Simulation summary

| formula | symmetry | case | method | remark | V/N [Å³ per atom] | measured |
|---|---|---|---|---|---|---|
| monoclinic GaAuSeTe | Cc, no. 9 | - | DFT-PBEsol | - | 26.7 | - |
| NbSiC2 | P3m1 | +1.5% uniaxial strain along [1-100] | DFT-PBEsol | - | 12.2 | - |
| simple cubic elemental antimony | - | - | DFT (r2SCAN) | - | 29.4 | volume = 31.55 Å³/atom (diffraction) |
| tetragonal NiCoB2 | P4/mmm, no. 123 | - | AM05 | - | 7.6 | - |
| monoclinic NiPt2IrSi4 | Pm, no. 6 | at 8 gigapascals | DFT-PBE | - | 13.8 | - |
| rhombohedral HfZn2SiO6 | R3, no. 146 | - | DFT-PBE | - | 10.3 | - |
| trigonal NbRbNaSe2 | P3m1, no. 156 | - | PET-OMat-S (machine-learned potential) | - | 28.6 | - |
| rhombohedral BiZnK4As | R3m, no. 160 | biaxial ε_∥ = +1%, (10-10) plane | DFT-PBE | - | 42.4 | - |
| monoclinic CrKAs2O7 | C2, no. 5 | biaxial ε_∥ = -1.5%, (001) plane | SevenNet-0 (machine-learned potential) | doubtful: the cells may differ in a second way, such as a distortion that only some of them made, so their differences needn't come from the stated change | 18.8 | - |
| cubic PdNi3 | Fm-3m, no. 225 | - | revPBE | - | 12.5 | - |
| B2 lithium chloride | - | - | SevenNet-l3i5 (machine-learned potential) | - | 17.5 | LiCl (Fm-3m): volume = 17.00 Å³/atom (diffraction) |
| rhombohedral ordered CdS0.2Te0.8 | R3m, no. 160 | - | DFT (LDA) | - | 31.6 | - |
| Hf3Ti3N4O6 | Cm | - | DFT (r2SCAN) | - | 12.6 | - |
| In3Ga3WO12 | R3 | +1% biaxial strain in the (0001) plane | PET-OMat-S (machine-learned potential) | - | 11.9 | - |
| monoclinic ordered GeS0.5Te0.5 | Cm, no. 8 | biaxial ε_∥ = -2%, (100) plane | DFT-PBEsol | - | 22.4 | - |
| orthorhombic Al2In2Ca | Imm2, no. 44 | - | DFT-PBE | - | 24.9 | - |
| orthorhombic SnHf2GeO8 | Cmmm, no. 65 | biaxial ε_∥ = +0.5%, (001) plane | DFT-PBEsol | - | 11.7 | - |
| triclinic ordered Cd0.75Zn0.25O | P-1, no. 2 | atomic ordering with C2/m symmetry | MACE-MPA-0 (machine-learned potential) | - | 12.7 | - |
| cubic Rh3YC | Pm-3m, no. 221 | - | DFT-PBEsol | - | 14.0 | - |
| cubic potassium hexabromostannate(IV) | Fm-3m, no. 225 | biaxial ε_∥ = +1.5%, (001) plane | DFT-PBEsol | - | 32.7 | - |
| monoclinic AlGa3P2As2 | Cm, no. 8 | +0.75% [001] uniaxial strain | DFT-PBE | - | 22.3 | - |
| cubic AlCo2W | Fm-3m, no. 225 | collinear AFM, moments changing sign from one (001) plane to the next | DFT-PBE | - | 12.7 | - |
| Pt4GeSi3 | Cmc21 | +0.5% biaxial strain in the (001) plane | PET-OMAD-S (machine-learned potential) | - | 15.3 | - |
| rhombohedral BaSnF6 (barium hexafluorostannate) | R-3, no. 148 | - | DFT-PBE | doubtful | 23.1 | - |
| monoclinic Hf3CN2 | P21/m, no. 11 | biaxial ε_∥ = -2%, (001) plane | DFT (r2SCAN) | - | 11.5 | - |
| Zn2SSe | P-4m2 | - | MACE-MPA-0 (machine-learned potential) | - | 21.9 | - |
| monoclinic In4BrClI2 | Cm, no. 8 | at 1 gigapascals | PET-OMat-S (machine-learned potential) | - | 33.8 | - |
| InAlO3 | R3c | +1% biaxial strain in the (0001) plane | MACE-MPA-0 (machine-learned potential) | - | 10.7 | - |
| cubic NiGe (nickel monogermanide) | Pm-3m, no. 221 | - | DFT (r2SCAN) | - | 12.7 | NiGe (Pnma): volume = 13.40 Å³/atom (diffraction) |
| cubic CuCl (copper monochloride) | Pm-3m, no. 221 | - | PET-MAD-S 1.6+D3(BJ) (machine-learned potential) | - | 15.6 | CuCl (P63mc): volume = 21.25 Å³/atom (diffraction) |
| TaCr5N6 | P-6m2 | at 12 GPa | DFT-PBE | - | 8.3 | - |
| Janus SnSSe | P3m1, no. 156 | biaxial ε_∥ = -2.4%, (0001) plane | PBEsol+D3(BJ) | - | 21.9 | - |